thallium barium telluride (Tl$_{4}$BaTe$_{3}$) (space group P4/ncc, tetragonal) / r2SCAN+rVV10 / bulk modulus 23 GPa
CsSr$_{3}$GeCl$_{3}$ (space group Pm-3m, cubic) / HSEsol / computed band gap 0.53 eV
PbFCl-type CaHCl (space group P4/nmm, tetragonal) / r2SCAN+rVV10 / formation energy -1.81 eV per atom [expt.: formation enthalpy -504.2 kJ/mol (at 298 K)]
zirconium chloride (ZrCl$_{3}$) (space group Pmmn, orthorhombic) / HSE06 / computed least direct gap 1.23 eV
CaMnP2 (space group I-42d, No. 122) / PBE / net magnetic moment 0.75 μB per atom
LiBeN (space group P4/nmm) / PBE / density 2.28 g/cm³ / cohesive energy 4.38 eV/atom
Rb2HfZr3O9 (space group P21/m) / r²SCAN / volume 15.4 Å³ per atom
AcOCl (space group P4/nmm, tetragonal) / rev-vdW-DF2 / volume 21.3 Å³ per atom [expt.: volume 21.31 Å³/atom (diffraction)]
lithium cobalt indium oxide (Li$_{2}$CoInO$_{4}$) (space group P4$_{1}$22, tetragonal) / r2SCAN+U / volume 9.5 Å³ per atom
Sr$_{2}$CuO$_{2}$F$_{2}$ (space group I4/mmm, tetragonal) / HSE06 / volume 14.4 Å³ per atom
Y$_{2}$GeTe$_{4}$ (space group R-3m, rhombohedral) / r2SCAN+rVV10 / density 5.59 g/cm³ / energy above competing phases 97 meV/atom / cohesive energy 4.38 eV/atom
MgCN$_{2}$ (space group P6$_{3}$/mmc, hexagonal) / HSE06 / computed band gap 4.97 eV
lithium palladium oxide (Li$_{2}$PdO$_{2}$) (space group I4/mmm, tetragonal) / r²SCAN / formation energy -1.33 eV per atom
LiMgBN$_{2}$ (space group I-4m2, tetragonal) / r²SCAN / formation energy -1.08 eV per atom
Mn7O8 (space group Fm-3m) / r2SCAN+U / lead of parallel spins over the best other order -53 meV per magnetic atom
Cs2CaGeBr6 (space group Fm-3m) / r²SCAN / formation energy -1.72 eV per atom
Cu$_{3}$Si$_{2}$Te$_{2}$O$_{13}$ (space group P-1, triclinic) / r2SCAN+D4 / volume 15.3 Å³ per atom
CaZnSi$_{2}$O$_{6}$ clinopyroxene / GW (G0W0 from r2SCAN) / computed band gap 7.35 eV
NaSbO$_{2}$ (space group P2$_{1}$/c, monoclinic) / PBE / computed least direct gap 3.58 eV
Li$_{3}$SbS$_{4}$ (space group Pmn2$_{1}$, orthorhombic) / r²SCAN / computed band gap 2.64 eV
lithium molybdenum fluoride (Li$_{4}$Mo$_{5}$F$_{19}$) (space group C2/m, monoclinic) / r2SCAN+U / bulk modulus 49 GPa / shear modulus 21 GPa / Young's modulus 55 GPa
cesium lithium mercury sulfide (Cs$_{2}$Li$_{2}$Hg$_{3}$S$_{5}$) (space group Cm, monoclinic) / r2SCAN+rVV10 / density 5.52 g/cm³ / energy above competing phases 71 meV/atom / cohesive energy 2.74 eV/atom
La-Pd-Sn compound LaPdSn (space group Pnma, orthorhombic) / r²SCAN / bulk modulus 81 GPa
ZnW3N5 (space group Cm) / r²SCAN / volume 10.5 Å³ per atom